First-principles data

DFT (PBEsol) run on hexagonal SrPdO3 (P63mc) finished: calculated VBM–CBM gap = 1.52 eV
PBEsol+D3(BJ) run on orthorhombic Au3SF2 (Immm), +2.4% uniaxial strain along [100], other dimensions held finished: calculated VBM–CBM gap = 0.00 eV
DFT-LDA run on tetragonal TaZr2 (I4/mmm) finished: calculated VBM–CBM gap = 0.00 eV
HSE06 hybrid DFT run on tetragonal ordered SnS0.2Se0.4Te0.4 (I4mm) finished: calculated VBM–CBM gap = 0.30 eV
HSE06 hybrid DFT run on tetragonal ordered Mg0.8Zn0.2S0.8Te0.2 (I-4) finished: calculated VBM–CBM gap = 3.71 eV
DD-PBE0 run on Y2SeS2 (C2/m) finished: calculated VBM–CBM gap = 2.37 eV
r2SCAN+D3(BJ) run on BaPbI (R-3m), +3% uniaxial strain along [11-20] finished: calculated VBM–CBM gap = 0.00 eV
rVV10 run on trigonal SnZr3STe7 (P3m1), -2.4% biaxial strain in the (0001) plane finished: calculated VBM–CBM gap = 0.00 eV
DFT (PBEsol) run on Rb2Li2GeO4 (C2/m), on the lattice of Rb2Li2PbO4 finished: calculated VBM–CBM gap = 1.79 eV
HSE06 hybrid DFT run on Ta2WZrSe8 (P3m1) finished: calculated VBM–CBM gap = 0.00 eV
r2SCAN meta-GGA run on tetragonal MoPt (P4/nmm) finished: calculated VBM–CBM gap = 0.00 eV
DFT (PBEsol) run on orthorhombic Hf2TaTiN2 (Amm2), on the lattice of Hf2ZrTiN2 finished: calculated VBM–CBM gap = 0.00 eV
HSE06 hybrid DFT run on CdB2PbO6 (R-3), +2.4% biaxial strain in the (10-10) plane finished: calculated VBM–CBM gap = 2.54 eV
HSE06 hybrid DFT run on monoclinic TlGaSSe (C2/m), +3% uniaxial strain along [100] finished: calculated VBM–CBM gap = 1.06 eV
HSEsol run on rhombohedral perovskite KNbO3, +0.75% uniaxial strain along [1-100] (remark: doubtful: the cells may differ in a second way, such as a distortion that only some of them made, so their differences needn't come from the stated change) finished: calculated VBM–CBM gap = 3.55 eV
r2SCAN meta-GGA run on orthorhombic PdSn4 (Ccce) finished: calculated VBM–CBM gap = 0.00 eV
evGW0@PBEsol run on SrCaZrPbO6 (R3), +0.8% uniaxial strain along [1-100] finished: calculated VBM–CBM gap = 3.82 eV
HSE06 hybrid DFT run on hexagonal NaLuO2 (P63/mmc), -2% uniaxial strain along [1-100] finished: calculated VBM–CBM gap = 5.37 eV
HSE06 hybrid DFT run on Hg2SeTe (Pmn21) finished: calculated VBM–CBM gap = 0.00 eV
SCAN0 run on wurtzite InAs (P63mc), -1.6% uniaxial strain along [0001] finished: calculated VBM–CBM gap = 1.42 eV [experiment: InAs (wurtzite, P63mc): band gap 0.48 eV (nanostructure, 10 K, polarized photocurrent spectroscopy)]
r2SCAN meta-GGA run on PdNi2Ga (P4/mmm), +1.6% biaxial strain in the (110) plane, other dimensions held finished: calculated VBM–CBM gap = 0.00 eV
HSE06 hybrid DFT run on monoclinic Y6C2NO3 (C2/m), at 4 GPa finished: calculated VBM–CBM gap = 0.00 eV
HISS run on orthorhombic Hf2TiN (Cmmm) finished: calculated VBM–CBM gap = 0.00 eV
HSE06 hybrid DFT run on Mg2SnO4 (Imma) finished: calculated VBM–CBM gap = 3.35 eV